Calculated properties

Experimentally, Si3N4 (amorphous) has an electron affinity of 2 eV. We ran TPSS on the (0001) face of β-silicon nitride (7.3-Å-thick slab) and found that its electron affinity is 3.71 eV.
When the (10-10) surface of Ge3Si (space group P63mc) (13.7 Å film, hydrogen-capped) is calculated with PBE, the electron affinity is 3.73 eV.
When S substituting for Se in a sheet of Al2TeSe (1 in 12) is calculated with PBE (remark: doubtful), the electron affinity is 3.63 eV.
When an ultrathin sheet of tetradymite-type Sb2SeTe2 (space group R-3m) (1L) is calculated with PBE+D3(BJ), the electron affinity is 4.22 eV.
We ran HSE06@PBE on an ultrathin sheet of ordered GeS0.5Se0.5 (space group P21/m) (4-layer-thick film) and found that its electron affinity is 3.43 eV.
We ran LDA on an ultrathin sheet of α-zirconium nitride bromide (3-layer-thick film) and found that its electron affinity is 4.88 eV.
When the (11-20) face of Li2NbBiO6 (space group R-3) (7.9-Å-thick slab) is calculated with HSE06@PBE, the electron affinity is 5.97 eV.
We ran LDA on an ultrathin sheet of MoSeTe (space group P3m1) (1L) (remark: doubtful) and found that its electron affinity is 4.43 eV.
We ran PBE on the (010) face of ordered In0.8Ga0.2P0.2As0.8 (space group Imm2) (6.3-Å-thick slab) and found that its electron affinity is 4.55 eV.
When an ultrathin sheet of ordered Mo0.25W0.75PBr is calculated with PBE (remark: doubtful), the electron affinity is 2.95 eV.
When the (11-20) surface of Sr2OS (space group R-3m) (3.9 Å film) is calculated with PBEsol, the electron affinity is 1.86 eV.
We ran LDA on the (11-20) face of YAlN2 (space group R3m) (3.4-Å-thick slab) and found that its electron affinity is 2.22 eV.
When the (110) surface of zinc-blende BP (space group F-43m) (6.4 Å film) is calculated with PBE+D3(BJ), the electron affinity is 5.15 eV.
We ran PBE on a slab model of the (110) surface of GaP (gallium phosphide) (t ≈ 10 Å, outermost P atoms replaced with As) and found that its electron affinity is 4.09 eV.
When the (100) face of LiCuO2 (space group C2/m) (7.5-Å-thick slab) is calculated with PBEsol, the electron affinity is 5.75 eV.
We ran PBEsol on the (11-20) face of ordered PbS0.5Te0.5 (space group R-3m) (4.4-Å-thick slab) and found that its electron affinity is 3.37 eV.
When the (100) face of TiBrCl (space group P4/nmm) (9.2-Å-thick slab) is calculated with PBE, the electron affinity is 3.36 eV.
When the (010) face of ordered PbS0.6Se0.4 (space group Immm) (6.1-Å-thick slab) is calculated with TPSS, the electron affinity is 2.80 eV.
Experiment gives ZnS (phase not stated) an electron affinity of 3.9 eV (300 K). We ran PBE on the (11-20) face of hexagonal zinc sulfide (5.8-Å-thick slab) and found that its electron affinity is 3.51 eV.
We ran PBE+D3(BJ) on a sheet of Sb2S3 (space group R-3m) (1 layer) and found that its electron affinity is 5.06 eV.
We ran HSE06@PBE on the (100) face of α-sodium azide (11.8-Å-thick slab) and found that its electron affinity is 0.89 eV.
When an ultrathin sheet of BiSbTe3 (space group R3m) (2-layer-thick film) is calculated with HSE06@PBE (remark: doubtful), the electron affinity is 4.20 eV.
When an ultrathin sheet of ordered Hf0.5Ti0.5NCl (space group Pmm2) (2-layer-thick film) is calculated with rev-vdW-DF2 (remark: doubtful), the electron affinity is 5.16 eV.
When ZrO2 (phase not stated) is measured, the electron affinity is 2.4 eV. We ran LDA on the (010) face of monoclinic zirconia (10.5-Å-thick slab) and found that its electron affinity is 1.40 eV.
When the (10-10) face of ordered Sc0.5In0.5N (space group R-3m) (3.8-Å-thick slab) is calculated with r2SCAN+D3(BJ), the electron affinity is 3.81 eV.
We ran LDA on a sheet of ZrSn3Se8 (space group P-3m1) (1 layer) and found that its electron affinity is 5.98 eV.
In the lab, SiO2 (amorphous) shows an electron affinity of 0.9 eV (300 K, approximate). When the (001) face of α-cristobalite silica (space group P41212) (10.6-Å-thick slab) is calculated with PBEsol, the electron affinity is 4.39 eV.
When the (100) face of ordered Mg0.75Zn0.25O (space group I4/mmm) (8.5-Å-thick slab) is calculated with PBE, the electron affinity is 2.52 eV.
When the (11-20) face of ordered SnS0.5Te0.5 (space group R-3m) (8.5-Å-thick slab) is calculated with HSE06, the electron affinity is 3.66 eV.
We ran r²SCAN on the (11-20) face of NiTeSe (space group P3m1) (3.7-Å-thick slab) and found that its electron affinity is 4.29 eV.
When the (100) face of matlockite-type SrFCl (space group P4/nmm) (6.2-Å-thick slab) is calculated with r2SCAN+D3(BJ)-ATM+SOC, the electron affinity is 1.38 eV.
In the lab, SnSe (orthorhombic (GeS-type, Pnma)) shows an electron affinity of 4.03 eV ((100) face, photoemission plus optical absorption). We ran MS2 on the (001) face of rock-salt tin selenide (space group Fm-3m) (11.9-Å-thick slab) and found that its electron affinity is 3.64 eV.